Calculations on Cd<sub>3</sub>MgO<sub>4</sub> (#38) with r2SCAN yield an average volume per atom of 16 Å³/atom.
Calculations on Ti<sub>2</sub>V<sub>2</sub>Si<sub>3</sub>Pd (#6) (ε_[001] = +2%, uniaxial) with r2SCAN yield an average volume per atom of 15 Å³/atom.
When PdK2C2 (P-3m1) is measured, the optical gap is 2.55 eV (at the absorption edge's inflection point, at an unstated temperature, by diffuse reflectance, on a powder). Calculations on PdK<sub>2</sub>C<sub>2</sub> (#164) (cell parameters taken from Rb<sub>2</sub>PdC<sub>2</sub>) with PBE yield a computed bandgap of 1.2 eV.
With HSE06@PBE, we obtain for In2GaAlS6 (R3) (at 4 GPa) a computed bandgap of 1.9 eV.
With r2SCAN, we obtain for Co<sub>3</sub>Ru<sub>3</sub>WTa (#99) (+1.5% biaxial strain in (001), no Poisson relaxation) a mean nearest-neighbour (NN) spacing of 2.614 Å, a shortest bond length from W to its first coordination sphere of 2.626 Å and a longest W–neighbour distance in the first coordination sphere of 2.695 Å.
With PBE, we obtain for FeTe2 (P63/mmc) (remark: doubtful: it includes the strain energy of another functional's geometry) an energy relative to the Pnnm phase of 149.6 meV/atom.
With PW91, we obtain for Mg2ScAsO2 (I4/mmm) (at 4 GPa) an average volume per atom of 14 Å³/atom.
Calculations on YLa<sub>3</sub>O<sub>6</sub> (#156) (ε_[1-100] = -3%, uniaxial) with PBE (remark: doubtful) yield a harmonic average of the effective mass of holes over crystal directions of 1.990 m_0.
Calculations on Ni<sub>3</sub>IrGe<sub>2</sub>Si<sub>2</sub> (#6) (+3% biaxial strain in (001), no Poisson relaxation) with PBEsol yield a DOS within ~0.2 eV of E<sub>F</sub> of 0.315 states/eV per atom, an E(ε) − E(0) of 27.27 meV/atom and a half-trace of the in-plane stress tensor (compression negative) of 10.62 GPa.
Calculations on HfO2 (P42/nmc) with MACE-MPA-0 (machine-learned potential) yield an energy relative to the C2/m phase of 0.62 meV/atom.
Calculations on Ti<sub>3</sub>Hf<sub>4</sub>N<sub>7</sub> (#12) (uniaxial ε_[010] = +2%, ε<sub>⊥</sub> = 0) with PET-OMAD-S (machine-learned potential) yield an E(ε) − E(0) of 5.932 meV/atom and a uniaxial tensile stress (negative in compression) of 8.727 GPa.
Calculations on AlGa<sub>2</sub>PAs<sub>2</sub> (#156) (+1.5% biaxial strain in (11-20), no Poisson relaxation) with PBEsol (remark: doubtful) yield an ε<sub>∞</sub> (isotropic average) of 11.82 and a polarization-averaged long-wavelength refractive index of 3.438.
With PBE+D3(BJ), we obtain for demicheleite-(Cl) (BiSCl) (Pnma) (+2% uniaxial strain along [010]) a longest S–neighbour distance in the first coordination sphere of 2.728 Å and an average transverse strain of -0.767 %.
With r²SCAN+rVV10, we obtain for rammelsbergite (NiAs2) (Pnnm) (-0.8% biaxial strain in the (001) plane) a DOS within ~0.2 eV of E<sub>F</sub> of 0.347 states/eV per atom.
With MACE-MPA-0 (machine-learned potential), we obtain for Nb<sub>2</sub>SnBaO<sub>6</sub> (#123) a wavenumber of the lowest-lying optical phonon at the Brillouin zone centre (negative if imaginary) of -36.51 cm-1.
With PBE, we obtain for Zn<sub>2</sub>CdMgO<sub>4</sub> (#160) (-1.5% biaxial strain parallel to (0001)) a cell length a of 3.289 Å, a c-axis length of 33.68 Å, a theoretical density of 5.233 g/cm3, a mean nearest-neighbour (NN) spacing of 2.007 Å, a shortest bond length from Mg to its first coordination sphere of 1.960 Å and a longest Mg–neighbour distance in the first coordination sphere of 2.003 Å.
Experiment gives GaP0.5As0.5 (alloy, F-43m) a smallest direct gap of 2.04 eV (polycrystal, 1e+17 carriers per cm³, 300 K, electroreflectance). Calculations on Ga<sub>2</sub>PAs (#156) with GW (G0W0@PBE) yield a computed lowest direct band-gap energy E<sub>dir</sub> of 1.397 eV.
Calculations on elpasolite cesium lithium lanthanum chloride (#225) with PBEsol+D3(BJ) yield a wavenumber of the lowest-lying optical phonon at the Brillouin zone centre (negative if imaginary) of 13.75 cm-1.
With PBEsol, we obtain for Zr<sub>3</sub>HfO<sub>8</sub> (#121) (remark: without LO-TO splitting) a top zone-centre optical mode of 695 cm-1.
Calculations on W<sub>2</sub>NbTa (#216) with PW91 yield a DOS within ~0.2 eV of E<sub>F</sub> of 0.698 states/eV per atom and a mean Fermi velocity ⟨v<sub>F</sub>⟩ of 6.823 10⁵ m/s.
Calculations on a two-dimensional crystal of niobium(IV) selenide (+1% uniaxial strain along the shortest lattice vector) with PBE yield a DOS within ~0.2 eV of E<sub>F</sub> of 0.699 states/eV per atom, an E(ε) − E(0) of 0.564 meV/atom and an in-plane uniaxial stress (+ tensile, − compressive) of 0.622 N/m.
Calculations on Au2AlSn (P-6m2) (-2.25% uniaxial strain along [0001], other dimensions held) with PW91 yield a computed bandgap of 0.0 eV.
With PBE, we obtain for MgGeNSb (#156) (remark: without LO-TO splitting) a top zone-centre optical mode of 610 cm-1.
Calculations on a two-dimensional crystal of Mn<sub>2</sub>P<sub>2</sub>S<sub>3</sub>Te<sub>3</sub> (in-plane ε<sub>xx</sub> = ε<sub>yy</sub> = +4%) with PBEsol yield a DOS within ~0.2 eV of E<sub>F</sub> of 0.395 states/eV per atom, a near-E<sub>F</sub> spin polarization of 62.35 %, a largest on-site spin moment of 3.854 μB, an E(ε) − E(0) of 22.83 meV/atom and an average in-plane stress (tensile positive) of 2.595 N/m.
With PBE+D3(BJ), we obtain for Bi<sub>3</sub>SbS<sub>6</sub> (#160) a computed bandgap of 0.4 eV.
Calculations on epsilon-iron monosilicide (#198) (-2% biaxial strain parallel to (111)) with SevenNet-l3i5 (machine-learned potential) yield an average volume per atom of 11 Å³/atom.
With vdW-DF-cx, we obtain for CrMoW<sub>2</sub>N<sub>4</sub> (#164) (uniaxial ε_[0001] = -3%, ε<sub>⊥</sub> = 0) (remark: doubtful: the average over energy may be far from the value at the Fermi level itself, and can even change the other way) a DOS within ~0.2 eV of E<sub>F</sub> of 0.438 states/eV per atom.
Calculations on Pb3Ti2SnO9 (Cm) with r2SCAN yield a cell length a of 9.978 Å, a b lattice parameter of 5.628 Å, a c-axis length of 6.944 Å, a theoretical density of 8.348 g/cm3, a mean nearest-neighbour (NN) spacing of 2.032 Å and a ∠(a, c) of the conventional cell of 91.21 degrees.
With r2SCAN, we obtain for niobium diarsenide (#12) (C2 starting geometry) (remark: doubtful: it includes the strain energy of another functional's geometry) an energy relative to the C2/m phase of 0.07 meV/atom.
Experimentally, unstrained CsMgI3 (CsNiCl3 type, P63/mmc) has a band gap of 4.8 eV (approximate value). Calculations on cesium magnesium triiodide (#194) (cell parameters taken from CsMnI<sub>3</sub>) with r²SCANh yield a computed lowest direct band-gap energy E<sub>dir</sub> of 4.420 eV.
Calculations on MgKCsSe<sub>2</sub> (#115) with r2SCAN yield an elastic stiffness c33 of 47.85 GPa, an elastic stiffness c44 of 6.58 GPa, a Poisson's ratio from the Hill-averaged bulk and shear moduli of 0.351, a longitudinal sound velocity v<sub>l</sub> (polycrystalline) of 3.303 km/s, a transverse acoustic velocity v<sub>T</sub> in polycrystalline form of 1.583 km/s and a θ<sub>D</sub> from elastic constants of 163.2 K.
With LDA, we obtain for Co<sub>4</sub>GeSi<sub>3</sub> (#146) an average volume per atom of 11 Å³/atom.